crystal  space group  system  theory  atomic volume [A^3/atom]  lab value
Na2TaNbO6  Pmm2  at 9 GPa  PBEsol  12  -
Zn4TeSSe2  No. 6  -  AM05  23  -
NbGa3  I4/mmm  -  PET-OMAD-S (machine-learned potential)  15  volume 15.65 Å³/atom (293 K, diffraction)
Ga3PAs2  P3m1  -  RPBE  24  -